Calculated properties

We ran HSE06 on Cd2OS (Pmn21, orthorhombic) and found that its volume is 20.2 Å³ per atom.
When CsK2 (P63/mmc, hexagonal) is calculated with r2SCAN, the volume is 92.6 Å³ per atom. Experiment gives CsK2 (P63/mmc) a volume of 87.50 Å³/atom (diffraction).
When EuZnSi (P63/mmc, hexagonal) is calculated with r2SCAN, the volume is 22.0 Å³ per atom. Experiment gives it a volume of 23.02 Å³/atom (diffraction).
When PbMg(CO3)2 (R-3, rhombohedral) is calculated with r2SCANh, the volume is 11.6 Å³ per atom.
We ran r2SCAN on Rb2CoMnO4 (I-4, tetragonal) and found that its volume is 16.0 Å³ per atom.
When ThGe2 (I41/amd) is calculated with r2SCAN, the volume is 22.9 Å³ per atom.
When K2AuAs (Cmcm, orthorhombic) is calculated with r2SCAN, the volume is 29.5 Å³ per atom.
When LiInP2Se6 (P-31c, trigonal) is calculated with r2SCAN+rVV10, the volume is 24.0 Å³ per atom.